Calculated properties

With HSE12s, we obtain for Y2VCu3 in R-3m, #166 a volume per atom of 19 Å3/atom.

With PET-OMat-S (machine-learned potential), we obtain for Ag4Zn2InGa in Cmmm a volume per atom of 18 Å3/atom.

Calculations on CaTl2I4 in C2/m, #12 (at 1 GPa) with r2SCAN yield a volume per atom of 39 Å3/atom.

With r²SCAN+D3(BJ), we obtain for Se in Cmcm, #63 a volume per atom of 29 Å3/atom. Experimentally, Se (P21/c) has a volume of 29.25 Å³/atom (150 K, diffraction).

Calculations on HfAu4Al3 in P4/mmm with MS-B86bl yield a volume per atom of 17 Å3/atom.

With r²SCAN+SOC, we obtain for Pt4ZnGa3Ge4 in P-43m, #215 a volume per atom of 18 Å3/atom.

With HSE06, we obtain for Fe2Bi2O7 in C2/m, #12 (remark: doubtful) a volume per atom of 14 Å3/atom.

Calculations on InGa3NAs3 in Pm, #6 with PBEsol yield a volume per atom of 20 Å3/atom.

Calculations on CuAl in Pm-3m, #221 with EAM (force field) yield a volume per atom of 11 Å3/atom. Experiment gives CuAl (C2/m) a volume of 14.03 Å³/atom (diffraction).

With r²SCAN+SOC, we obtain for YPt2Au3 in Imm2, #44 a volume per atom of 18 Å3/atom.

Calculations on CuAgHgI4 in I-4, #82 with BEEF-vdW yield a volume per atom of 39 Å3/atom.

Calculations on Ba3AlO in Pm-3m with LDA yield a volume per atom of 31 Å3/atom.